Computed values

Compound & Space group & Method & B$_{0}$ [GPa] & experiment \\
\hline
face-centered cubic Ir & - & GGA-PBE & 350 & bulk modulus = 370 GPa (polycrystal, 298 K) \\
chalcopyrite CdSiP$_{2}$ & - & HSE06+D3 & 92 & bulk modulus = 97 GPa (chalcopyrite) \\
calcite-type ZnCO$_{3}$ & - & revTPSS & 127 & bulk modulus = 124 GPa \\
tetragonal AgGaS$_{2}$ & - & r²SCAN+D3 & 72 & bulk modulus = 67 GPa (chalcopyrite) \\
triclinic CuWO4 & P-1 & r²SCAN & 118 & bulk modulus = 139 GPa \\
chalcopyrite CuInTe$_{2}$ & - & GGA-PBE & 43 & bulk modulus = 45 GPa (at room temperature) \\
parascandolaite (KMgF$_{3}$) & - & r²SCANh & 80 & bulk modulus = 75.6 GPa (cubic perovskite, 298 K, adiabatic, from single-crystal elastic constants, ultrasonic pulse) \\
C15 ZrMo2 & Fd-3m & RPBE & 181 & bulk modulus = 200.4 GPa (longitudinal and transverse sound velocities) \\
Ca3Al2Si3O12 & Ia-3d & vdW-DF3-opt2 & 163 & bulk modulus = 167.8 GPa (grossular garnet, 300 K, adiabatic) \\
scheelite-type PbMoO$_{4}$ & - & r²SCAN & 75 & bulk modulus = 72.4 GPa (wulfenite, single crystal, 298 K, adiabatic) \\
chalcopyrite CuInSe2 & I-42d & vdW-DF-cx & 60 & bulk modulus = 62 GPa (chalcopyrite) \\
CaFeSi2O6 & C2/c & AM05, Reuss's bound, as under hydrostatic pressure & 106 & bulk modulus = 117 GPa (monoclinic clinopyroxene, single crystal, 300 K, single-crystal XRD in diamond anvil cell) \\